Simulation summary

At the BLYP level, Li2MnSnSe4 in I-4 (-1.5% biaxial strain in the (001) plane) shows a net magnetic moment μ of 0.00 μ_B/atom. According to DFT (PBEsol), hexagonal Pt3B in P6_322 has a ΔHf of -0.17 eV per atom. At the r2SCAN+SOC level, LaAgSi in I41md shows a computed electronic band gap of 0.00 eV. At the PET-MAD-S 1.6+D3(BJ) (machine-learned potential) level, cubic strontium yttrium oxide (SrY2O4) in Fd-3m (remark: without LO-TO splitting) shows a highest optical phonon frequency at Γ of 566 cm-1. At the hybrid DFT (HSE06) level, CaPtAs2O8 in C2/m (+1% biaxial strain in the (001) plane) shows a computed Eg (direct) of 3.457 eV, a strain energy Es of 1.158 meV/atom and a mean in-plane stress (negative in compression) of 1.415 GPa. At the DFT (PBEsol) level, tetragonal InNi6V in P4/mmm shows a ΔHf of -0.21 eV per atom. At the HSEsol level, rutile-type ZrO2 in P42/mnm (at 2 GPa) shows a mean atomic volume of 12.4 Å³/atom. As measured, ZrO2 (P21/c) at ambient pressure has a volume of 11.88 Å³/atom (diffraction). At the PET-OMAD-S (machine-learned potential) level, La3Bi2Te in Immm shows a mean atomic volume of 34.8 Å³/atom. At the rVV10 level, Bi2S2Se in R-3m shows a CBM effective mass of 0.16 m_e. According to SevenNet-l3i5 (machine-learned potential), MgZnPtO4 in Imma has a bulk modulus K of 141 GPa. According to rSCAN, orthorhombic vanadium disilicide (VSi2) in Fddd has a density of states within about 0.2 eV of the Fermi energy of 0.424 states/eV per atom. According to BEEF-vdW, trigonal Rh2MgCaGe2 in P-3m1 has a density of states within about 0.2 eV of the Fermi energy of 0.571 states/eV per atom.